Simulation summary

CdHg3SSeTe2 (space group Amm2) | Stillinger-Weber (force field) | polycrystalline shear modulus in the Voigt-Reuss-Hill approximation 18.56 GPa | E_Hill 49.34 GPa | ω_max(Γ) of the simulation cell 340.3 1/cm | E_mix (ref. Hg4SSeTe2 and Cd4SSeTe2, both Amm2) 2.154 meV atom⁻¹ | Poisson's ratio from the Hill-averaged bulk and shear moduli 0.329 | speed of sound (longitudinal, polycrystalline) 3.122 km s⁻¹
CoSiO3 (space group Pmma) | r2SCAN+rVV10 | ΔEf -2.2 eV/atom
cobalt disilicide (space group I4/mcm, tetragonal) | SevenNet-0 (machine-learned potential) | ΔEf -0.4 eV/atom [observed: CoSi2 (Fm-3m): formation enthalpy -99 kJ/mol (298 K)]
Hf2AlN MAX phase (space group P63/mmc, hexagonal) | PET-OMat-S (machine-learned potential) | frequency of the lowest Γ-point optical mode (negative values denote imaginary frequencies) 52.92 1/cm
Al3PAs2 (space group I-4m2) | PBEsol+D3 | cell volume per atom 22 Å³ per atom
Cu3Au-type TiIr3, at 20 GPa | PBEsol+DMFT | computed bandgap 0.0 eV
lithium cesium tungstate (space group I-4, tetragonal) | GW (G₀W₀@r2SCAN) | computed minimum direct band gap 6.901 eV
Pd1 Rh3 Y4 (space group P4/mmm, tetragonal) | PET-OMat-S (machine-learned potential) (remark: without LO-TO splitting) | ω_max(Γ) 208 1/cm
Ir1 Pt1 W2 (space group P4/mmm, tetragonal) | DFT-HSE06 | frequency of the lowest Γ-point optical mode (negative values denote imaginary frequencies) 92.78 1/cm
ordered Mg0.25Zn0.75O (space group Cmmm, orthorhombic), -0.8% uniaxial strain along [100] | DFT-HSE06 | computed minimum direct band gap 3.173 eV [observed: Mg0.25Zn0.75O (alloy, P63mc): band gap 3.83 eV (film, optical absorption)]
WC-type vanadium(III) nitride (space group P-6m2, hexagonal) | DFT-PBEsol | Debye temperature from elastic constants 1067 K [observed: VN (B1, Fm-3m): Debye temperature 420 K (calorimetric, computed per mole of metal atoms, not per mole of all atoms, low-temperature specific heat)]
Ca1 Na2 S1 Si1 Te3 (space group Cm, monoclinic) | DFT-r2SCAN | average Na-site bond length (4 nearest neighbors) 3.191 Å